With PET-OMAD-S+D3(BJ) (machine-learned potential), we obtain for beta-Si3N4 (+0.75% [0001] uniaxial strain) a min. optical phonon freq. at Γ (imag. as negative) of 169.4 cm-1.

Calculations on TiSi in Cmmm (-2.4% biaxial strain in the (100) plane) with PET-OMAD-S (machine-learned potential) yield a min. optical phonon freq. at Γ (imag. as negative) of 240.2 cm-1.

Calculations on rhombohedral LaAlO3 in R-3c (on the lattice of YAlO3) with GGA-PBEsol yield a min. optical phonon freq. at Γ (imag. as negative) of 73.70 cm-1, a mean high-frequency relative permittivity of 4.791, a polarization-averaged long-wavelength refractive index of 2.189 and a birefringence Δn (n_e − n_o) of -0.011. Experiment gives unstrained LaAlO3 (R-3c) a refractive index of 2 (at 1240 nm, spectroscopic ellipsometry). Experiment gives unstrained LaAlO3 (perovskite, R-3c) an electronic permittivity of 4.51 (single crystal, FTIR reflectivity with factorized TO-LO fit).

Calculations on KMgP in P4/nmm with r²SCAN yield a min. optical phonon freq. at Γ (imag. as negative) of 107.9 cm-1, a mean high-frequency relative permittivity of 5.342 and a polarization-averaged long-wavelength refractive index of 2.311.

With PET-OMat-S (machine-learned potential), we obtain for Pd2Ag3Cu2Ga in Pmmm a min. optical phonon freq. at Γ (imag. as negative) of 71.49 cm-1.

With LAK, we obtain for Ca2NF in P-3m1 a min. optical phonon freq. at Γ (imag. as negative) of -36.57 cm-1.

With MACE-MPA-0 (machine-learned potential), we obtain for hexagonal close-packed Cd a min. optical phonon freq. at Γ (imag. as negative) of 29.78 cm-1.

With PET-OMat-S (machine-learned potential), we obtain for β-LiAg in Pm-3m (+2% [110] uniaxial strain) a min. optical phonon freq. at Γ (imag. as negative) of 298.6 cm-1.

With GGA-PBEsol, we obtain for BaB6 in Pm-3m a min. optical phonon freq. at Γ (imag. as negative) of 186.1 cm-1.

Calculations on Cs2AgInCl6 double perovskite with optB88-vdW yield a min. optical phonon freq. at Γ (imag. as negative) of 29.82 cm-1.

Calculations on B6P in R-3m (biaxial ε_∥ = -1%, (10-10) plane) with GGA-PBEsol yield a min. optical phonon freq. at Γ (imag. as negative) of 323.9 cm-1, a mean high-frequency relative permittivity of 7.615 and a polarization-averaged long-wavelength refractive index of 2.760. Experimentally, unstrained B6P (R-3m) has a refractive index of 2.8 (at 589 nm, in the basal plane, 300 K).

With SevenNet-l3i5 (machine-learned potential), we obtain for wurtzite GaSb (+1.2% [11-20] uniaxial strain) a min. optical phonon freq. at Γ (imag. as negative) of 42.77 cm-1.

Calculations on Au2SiP2 in Cmcm with MACE-MPA-0 (machine-learned potential) yield a min. optical phonon freq. at Γ (imag. as negative) of -133.5 cm-1.

With vdW-DF-cx, we obtain for K2ClBr in R-3m (+3% [11-20] uniaxial strain) a min. optical phonon freq. at Γ (imag. as negative) of 86.00 cm-1.

With vdW-DF-C09, we obtain for SrAuAs in P63/mmc (biaxial ε_∥ = -3%, (10-10) plane) a min. optical phonon freq. at Γ (imag. as negative) of 29.97 cm-1.

With rev-vdW-DF2, we obtain for MoSSe in P-3m1 a min. optical phonon freq. at Γ (imag. as negative) of 26.22 cm-1.

With GFN1-xTB (tight binding), we obtain for B20 CoSi (biaxial ε_∥ = -1%, (001) plane) a min. optical phonon freq. at Γ (imag. as negative) of 166.2 cm-1.

Calculations on rock-salt RbH in Fm-3m (biaxial ε_∥ = +1.5%, (001) plane) with vdW-DF-cx yield a min. optical phonon freq. at Γ (imag. as negative) of 383.9 cm-1.

With PET-MAD-S 1.6 (machine-learned potential), we obtain for delta-WN (biaxial ε_∥ = +1%, (0001) plane) a min. optical phonon freq. at Γ (imag. as negative) of 391.3 cm-1.

With SevenNet-0+D3(BJ) (machine-learned potential), we obtain for Cd2Mn2SeTe3 in Cm a min. optical phonon freq. at Γ (imag. as negative) of 28.23 cm-1.

With rigid-ion Morse (force field), we obtain for BaSrTi2O6 in P4/mmm (+0.75% [001] uniaxial strain) a min. optical phonon freq. at Γ (imag. as negative) of 117.0 cm-1.

Calculations on Li3BiS3 in R3c with GGA-PBEsol yield a min. optical phonon freq. at Γ (imag. as negative) of 54.74 cm-1 and a mean high-frequency relative permittivity of 6.419.

With GGA-PBEsol, we obtain for RuNiSi2 in P21 a min. optical phonon freq. at Γ (imag. as negative) of 144.4 cm-1.

Calculations on gamma-TiAl in P4/mmm (-1% [100] uniaxial strain) with GGA-PBEsol yield a min. optical phonon freq. at Γ (imag. as negative) of 269.8 cm-1.